First-principles data

According to r²SCAN, NaLaNb2O7 (space group I-4m2, No. 119) has a density of 4.73 g/cm³, an energy above competing phases of 53 meV/atom and a cohesive energy of 6.49 eV/atom.
At the HSE06, with r²SCAN's spin-orbit correction level, ZnAlSbTe (space group R3m, No. 160) shows a calculated band gap in the cell of 1.83 eV.
At the r²SCAN level, Ti4Ni4Ge7 (space group I4/mmm, No. 139) shows a magnetic moment of 0.00 μB per atom.
According to r²SCAN, Ti4GeC2 (space group Cmcm, No. 63) has a magnetic moment of 0.00 μB per atom.
At the GGA-PBEsol level, SnTe5 (space group P2/m, No. 10) shows a magnetic moment of 0.00 μB per atom.
At the DD-r²SCANH with spin-orbit coupling level, dolomite-type SrSn(BO3)2 shows an excess of the least direct gap over the band gap by DD-r2SCANH of 0.53 eV.
According to the RPA on formation and cohesion (on r²SCAN's orbitals), CaPd3 (space group Pm-3m) has a cohesive energy by the RPA of 3.57 eV per atom and a formation energy by the RPA of -0.501 eV per atom.
At the r²SCAN+rVV10 level, BaGdCl5 (space group C2/c, No. 15) shows a shear modulus of 18 GPa and a Young's modulus of 49 GPa.
According to HSE, AgVI3 (space group R-3, No. 148) has a calculated least direct gap of 3.60 eV.
At the G0W0 from r²SCAN (with r²SCAN's spin-orbit coupling added) level, Sc2TeSe2 (space group Immm, No. 71) shows a calculated least direct gap by G0W0 with spin-orbit coupling of 2.39 eV and a calculated excess of the least direct gap over the band gap by G0W0 with spin-orbit coupling of 0.66 eV.
At the r²SCAN level, MnCoSb (space group P63/mmc, No. 194) (ISPIN = 1) shows a density of 9.76 g/cm³, a cohesive energy of 2.95 eV/atom and a states at Fermi level of 2.087 per eV per atom.
At the r²SCAN+U level, double perovskite NiMnSc2O6 shows a volume of 9.9 Å³ per atom.
At the r²SCAN level, CsLuCdTe3 (space group Cmcm, No. 63) shows a volume of 37.5 Å³ per atom. Measurements on it find a volume of 36.40 Å³/atom (293 K, diffraction).
According to HSE, La5O2NS4 (space group C2/m, No. 12) has a formation energy of -2.69 eV per atom.
At the r²SCAN+U level, BaCoTeO6 (space group P312) shows a density of 5.38 g/cm³ and an energy above competing phases of 3 meV/atom.
According to r²SCAN, a (112) slab of ZrMnSi2 (space group Immm, No. 71) has a surface energy of 2.01 J/m².